First-principles data

Crystal & Space group & System & Functional & Remark & Highest optical phonon frequency at Γ [1/cm] & measured \\
\hline
Hf$_{2}$VSi$_{2}$Ge & Cmmm & with the lattice vectors of Ti$_{2}$VSi$_{2}$Ge & HSE06 hybrid DFT & without LO-TO splitting & 443 & - \\
MnP-type NiSi & Pnma & +2% biaxial strain in the (100) plane & HSE03 & without LO-TO splitting & 404 & NiSi (Pnma): highest zone-centre phonon = 398 cm⁻¹ (film, Raman scattering at room temperature) \\
Ga$_{2}$Al$_{2}$PSb$_{3}$ & Amm2 & - & PET-OMat-S (machine-learned potential) & without LO-TO splitting & 369 & - \\
SrAu2Te2 & P-3m1 & - & rev-vdW-DF2 & without LO-TO splitting & 129 & - \\
MnGeAl & P4/nmm & on the lattice of MnCoAl & MACE-MPA-0 (machine-learned potential) & without LO-TO splitting & 447 & - \\
Ti$_{3}$TaO & Pm-3m & - & HSE06 hybrid DFT & without LO-TO splitting & 545 & - \\
Ti$_{2}$SiC & P4/mmm & - & DFT (PBEsol) & without LO-TO splitting & 548 & - \\
CdMg$_{3}$S$_{2}$Te$_{2}$ & Pm & +1.5% biaxial strain parallel to (001), zero out-of-plane strain & DFT (PBEsol) & without LO-TO splitting & 334 & - \\
Sc$_{3}$Ru$_{2}$Tl & P4/mmm & with the lattice vectors of Sc$_{3}$Ru$_{2}$Al & r2SCAN meta-GGA & without LO-TO splitting & 339 & - \\
AsSBr & P-1 & - & DFT-LDA & without LO-TO splitting & 335 & - \\
Ca$_{3}$Ga$_{3}$Ge$_{2}$SbO$_{14}$ & P321 & - & r2SCAN meta-GGA & without LO-TO splitting & 832 & - \\
In3Ga2B2P7 & R3m & - & r2SCAN meta-GGA & without LO-TO splitting & 722 & - \\
CuAl$_{2}$Si & P6$_{3}$/mmc & - & SevenNet-l3i5 (machine-learned potential) & doubtful: it relaxed to a cell whose proportions differ from the given one's by over 8%; without LO-TO splitting & 356 & - \\
B2 TiRu & Pm-3m & -1.5% uniaxial strain along [111] & r2SCAN meta-GGA & without LO-TO splitting & 238 & - \\
ScInW2O8 & P-3m1 & at 8 GPa & DFT (PBEsol) & without LO-TO splitting & 1048 & - \\
CdI2-type titanium(IV) telluride & - & with the lattice vectors of TaTe$_{2}$ & vdW-DF2 & without LO-TO splitting & 223 & - \\
CrAg3S4 & P-43m & on the lattice of CrAg3Se4 & DFT (PBEsol) & without LO-TO splitting & 383 & - \\
YZn$_{2}$Ge & P4/mmm & (001) plane strained biaxially by +2.4% & PET-OMAD-S (machine-learned potential) & without LO-TO splitting & 210 & - \\
La$_{2}$PdCuGe$_{2}$ & P-6m2 & +2.4% strain applied along the [1-100] axis & HSE06 hybrid DFT & without LO-TO splitting & 213 & - \\
Li$_{2}$MgTiSe$_{4}$ & P2/m & with the lattice vectors of Li$_{2}$MgZrSe$_{4}$ & r2SCAN meta-GGA & without LO-TO splitting & 310 & - \\
CdCN$_{2}$ (cadmium carbodiimide) & I-42d & (100) plane strained biaxially by -0.75% & PET-OMAD-S+D3(BJ) (machine-learned potential) & without LO-TO splitting & 2079 & - \\
Ba$_{2}$AlAu & Amm2 & - & DFT (PBEsol) & without LO-TO splitting & 274 & - \\
Sc$_{2}$PbSb & R-3m & - & HSE06 hybrid DFT & without LO-TO splitting & 234 & - \\
ordered ZnSe$_{0.125}$Te$_{0.875}$ & P3m1 & - & DFT (PBEsol) & without LO-TO splitting & 222 & - \\
CuPt$_{4}$ & I4/m & (001) plane strained biaxially by -1.6% & r2SCAN meta-GGA & without LO-TO splitting & 189 & - \\
NbPd & Pmma & - & DFT (PBEsol) & without LO-TO splitting & 219 & - \\
Cd$_{2}$CoSn & P6$_{3}$/mmc & - & DFT (PBEsol) & without LO-TO splitting & 218 & - \\
TiHfGaAl & Pmmm & with the lattice vectors of TiNbGaAl & r2SCAN meta-GGA & without LO-TO splitting & 343 & - \\
BaAu2PbTe4 & I222 & - & DFT (PBEsol) & doubtful: it relaxed to a cell whose proportions differ from the given one's by over 8%; without LO-TO splitting & 161 & - \\
HgZn$_{3}$S$_{3}$Te & R3m & - & PET-MAD-S 1.6+D3(BJ) (machine-learned potential) & without LO-TO splitting & 327 & - \\
Zr$_{4}$AgCu & P4/mmm & - & HSE06 hybrid DFT & without LO-TO splitting & 211 & - \\
Cu$_{2}$In & Cmcm & +1.5% biaxial strain parallel to (001), zero out-of-plane strain & DFT (PBEsol) & without LO-TO splitting & 215 & - \\